Calculated properties

formula, space group, system, measured, theory, volume [Å³/atom]
t-ZrO2, -, uniaxial strain ε = +1% along [001], unstrained ZrO2 (P42/nmc): volume = 11.16 Å³/atom (diffraction), LDA, 10.9
V3S5Se, "Cm, No. 8", -, -, rVV10, 18.0
Si, Ia-3, -2.4% biaxial strain in the (001) plane, unstrained Si (Ia-3): volume = 18.26 Å³/atom (diffraction), PET-MAD-S 1.6 (machine-learned potential), 17.7
NiIn2, "Fm-3m, No. 225", (001) in-plane biaxial strain of +1%, -, r2SCAN+rVV10, 19.5
Ca2HgNAs, "P4/mmm, No. 123", -, -, TM, 20.3
ScSbO4, "I41/a, No. 88", -, -, r2SCAN, 11.2
Mg6ZnSn, "Amm2, No. 38", -, -, r2SCAN, 21.4
Nb3Ru, P4/mmm, -, -, r2SCAN, 16.8
CdZn4Se2Te3, R3m, +2% uniaxial strain along [1-100], -, PBEsol, 27.0
Rb2SnH6, P-3m1, -, -, r2SCAN, 16.0
MgYAlSn2, "P3m1, No. 156", -, -, HSE03, 26.2
TiMo3N4, "P-6m2, No. 187", -, -, PBEsol, 9.7